Calculated properties

r²SCAN50 predicts that a neutral Co-on-Li antisite in LiCoPO4 [C2/c] (42-atom cell) (remark: doubtful) has a calculated max. energy gap near E_F of 6.113 eV. Measurements on undoped LiCoPO4 (Pnma) find an optical gap of 4.6 eV (powder, main absorption edge in diffuse reflectance).
r2SCAN gives ordered Cd0.6Hg0.2Zn0.2S [P1, No. 1] a calculated max. energy gap near E_F of 1.187 eV and a calculated energy gap between occupied and unoccupied states of 1.187 eV.
HSE06 gives Cl on the Br site in rocksalt silver bromide [Fm-3m, No. 225] (1 in every 16 substituted) a calculated max. energy gap near E_F of 2.025 eV and a calculated energy gap between occupied and unoccupied states of 2.025 eV. Measurements on undoped AgBr (Fm-3m) find a band gap of 2.69 eV (4.2 K, optical absorption).
EV93 gives ordered Rb1.5Na0.5WO4 [P-3m1, No. 164] a calculated max. energy gap near E_F of 5.514 eV and a calculated energy gap between occupied and unoccupied states of 5.514 eV.
HSE06 predicts that ZnGa2SnN4 [I-4, No. 82] has a calculated max. energy gap near E_F of 1.953 eV and a calculated energy gap between occupied and unoccupied states of 1.953 eV.
r2SCAN gives Pd substituting for Ru in RuTlF6 [R-3] (1 in 4) a calculated max. energy gap near E_F of 0.988 eV and a calculated energy gap between occupied and unoccupied states of 0.000 eV.
DD-RSH-CAM gives Rb2SiS3 [C2/m] a calculated max. energy gap near E_F of 5.345 eV and a calculated energy gap between occupied and unoccupied states of 5.345 eV.
LC-ωPBE predicts that Mo on the vanadium site in MgVO2 [I41/amd, No. 141] (1 in every 8 substituted) has a calculated max. energy gap near E_F of 7.299 eV, a calculated energy gap between occupied and unoccupied states of 7.299 eV, a total spin magnetic moment of the cell of 1 μ_B and a largest single-site spin moment (m_max) of 2.389 μ_B.
BEEF-vdW gives Rb2K2HgP2 [R-3m, No. 166] a calculated max. energy gap near E_F of 0.826 eV and a calculated energy gap between occupied and unoccupied states of 0.826 eV.
r2SCAN predicts that Ge substituting for Bi in Bi6O8S [R-3] (8.33% Ge) has a calculated max. energy gap near E_F of 2.246 eV and a calculated energy gap between occupied and unoccupied states of 0.000 eV.
DD-r²SCANH predicts that KGeTaS5 [P-1, No. 2] has a calculated max. energy gap near E_F of 2.034 eV and a calculated energy gap between occupied and unoccupied states of 2.034 eV.
DD-RSH-CAM gives palmierite-type Ba3Nb2O8 a calculated max. energy gap near E_F of 7.696 eV and a calculated energy gap between occupied and unoccupied states of 7.696 eV.
DSH gives MgMoO4 [Cmcm] a calculated max. energy gap near E_F of 7.534 eV and a calculated energy gap between occupied and unoccupied states of 7.534 eV. In the lab, MgMoO4 (C2/m) shows an optical gap of 4.97 eV (the energy at which the edge's Urbach tails converge, from 100 to 500 K, by optical absorption, on a single crystal).
r²SCAN+D3(BJ) predicts that S on the O site (site 2 of 3) in BaO6Cl2 [Fdd2, No. 43] (1 in every 24 substituted) (remark: doubtful: the cell isn't fully relaxed) has a calculated max. energy gap near E_F of 3.656 eV and a calculated energy gap between occupied and unoccupied states of 3.656 eV.
HSE06 predicts that a neutral Rh-site vacancy in ThRhSb [F-43m, No. 216] (periodic cell with 24 atoms) has a calculated max. energy gap near E_F of 0.765 eV and a calculated energy gap between occupied and unoccupied states of 0.000 eV.
optB88-vdW gives ordered Sn0.2Ge0.8S0.4Te0.6 [Cm, No. 8] a calculated max. energy gap near E_F of 0.411 eV and a calculated energy gap between occupied and unoccupied states of 0.411 eV.